DFT results

r-BN in R3m / r²SCAN+rVV10 / ΔHf -1.41 eV per atom [measured: formation enthalpy -247.6 kJ/mol (r-BN (rhombohedral), 298 K, derived from measured w-BN to r-BN transformation enthalpy, transformation enthalpy calorimetry)]
(11-20) 1H-CaAlSi surface, 4.2 Å film / PET-MAD-S 1.6 (machine-learned potential) / γ_surf 1.09 J/m2
(010) TaMo surface in Cmmm, 9.3 Å film / EAM (force field) / γ_surf 2.15 J/m2
(0001) Y2O3 surface in R-3c, 12.5 Å film / DFT (PBEsol) / electron affinity (EA) 1.09 eV [measured: Y2O3 (Ia-3): electron affinity 1.84 eV]
ordered TiSi0.5Ge0.5 in Pmmm, neutral antisite silicon on the titanium sublattice (SiTi) (site 2 of 2), 32-atom cell, from the pure elements / DFT (PBE) / E_f 1.58 eV
WIrO4 in Cmmm, (100) surface, 9.8 Å film / CHGNet 0.3.0 (machine-learned potential) / γ_surf 0.85 J/m2
4H diamond (C) in P63/mmc, (0001)-oriented surface, 8.3 Å film, hydrogen-capped / DFT (PBEsol) / electron affinity (EA) 0.85 eV
SnCuO2 in P4mm, sheet, 1 layer / PBE+D3(BJ) / cleavage energy Ecl 0.36 J/m2
Tl3NSe2S in Cm / hybrid DFT (HSE06) / calculated energy gap 0.95 eV
Si2CN4 in Aea2, neutral silicon vacancy (VSi), 28-atom cell / DFT (PBE) / total magnetic moment per cell 4 Bohr magnetons / largest local spin magnetic moment μ_spin 0.300 Bohr magnetons
(11-20) MnCdPI surface in P3m1, 3.9 Å film / DFT (PBE) / total magnetic moment per atom 1.25 μB per atom
TaNbW2Se8 in Pmm2 / optB88-vdW / calculated energy gap 0.00 eV
(100) rutile TiO2 surface in P42/mnm, 9.2 Å film / DFT (PBEsol) / ionization energy 7.70 eV [measured: TiO2 (P42/mnm): ionisation energy 7.67 eV (single crystal, (110) face, UPS work function plus XPS valence-band edge)]
NbSnS4 in P2/m, neutral sulfur self-interstitial (S_i), 24-atom cell, from the pure elements / r²SCAN+D3(BJ)-ATM / E_f 1.13 eV
(001) YSc4N5 surface in I4/m, 6.9 Å film / DFT (PBE) / calculated energy gap 0.24 eV
(010) IrMoO5 surface in Amm2, 7.9 Å film / DFT (PBE) / vacuum work function 5.23 eV
(11-20) TiCuAl surface in P3m1, 5.6 Å film / DFT (PBE) / calculated energy gap 0.00 eV
W2Mo2S5Se3 in P3m1, neutral tungsten vacancy (VW) (site 1 of 2), 36-atom cell / r²SCAN+D3(BJ) (remark: doubtful: the moment doesn't fit the electron count, so bands are partly filled on this k-mesh) / total magnetic moment per cell 0.901 Bohr magnetons / largest local spin magnetic moment μ_spin 0.082 Bohr magnetons
PtAgCuZn, (110) film, about 9 Å thick (on the ordered crystal's own axes), with Cd for the outermost Ag / DFT (r2SCAN) (remark: doubtful) / DOS within ~0.2 eV of EF 0.390 states/eV per atom
Sn2GeSb6Se6Te6, sheet / DFT (PBE) (remark: doubtful: the cell and its end members may not have kept one structure) / enthalpy of mixing from the two-dimensional end members GeSb2Se2Te2 and SnSb2Se2Te2 of the same structure type -1.472 meV atom⁻¹
(110) V2CN surface in P4/mmm, 6.2 Å film / DFT (r2SCAN) (remark: doubtful: it includes the strain energy of another functional's geometry) / γ_surf 1.41 J/m2
Na3AgSb4Se7S in Cm / DFT (PBEsol) (remark: doubtful: the gap is so narrow that the bands may be inverted) / me* 0.16 m0
In2GaSb3 in P3m1 / DFT (r2SCAN) (remark: doubtful: it includes the strain energy of another functional's geometry) / ΔHf -0.22 eV per atom
(100) Si2CGe surface in Pmn21, 6.8 Å film / DFT (PBEsol) / electron affinity (EA) 4.55 eV
wurtzite ZnSe in P63mc, (10-10) surface, 6.9 Å film / WC / electron affinity (EA) 3.83 eV [measured: ZnSe (F-43m): electron affinity 3.9 eV]
ordered PbS0.5Se0.5 in R-3m / DFT (PBEsol) / ΔHf -0.62 eV per atom
SnGe2 in Imm2, (010) surface, 12.8 Å film, hydrogen-capped / DFT (PBE) / electron affinity (EA) 4.33 eV
ordered Al1.5Ga0.5O3 in Cm, silicon at the aluminum position (SiAl) (site 1 of 3), 1 in 9 / DFT (r2SCAN) (remark: doubtful: it includes the strain energy of another functional's geometry) / substitutional energy 4.67 eV
(0001) InCu3O2 surface in R-3m, 9.8 Å film / PBE+U / ionization energy 4.56 eV
(010) ordered Hf0.5Zr0.5Si2 surface in Amm2, 5.5 Å film / DFT (PBE) / average nearest-neighbor distance 2.536 Å / separation of the film's two opposite outermost atomic planes 3.937 Å / min. internuclear distance 2.333 Å
layered hexagonal AlN in P63/mmc, (10-10) surface, 11.5 Å film / PBE+D3 / ionization energy 4.64 eV [measured: AlN (P63mc): ionisation energy 9.5 eV (air-exposed epitaxial film, unchanged after sputter and anneal, synchrotron ARUPS)]
(110) ordered Ge0.5Si0.5O2 surface in C2221, 15.0 Å film / DFT (PBEsol) / ionization energy 8.29 eV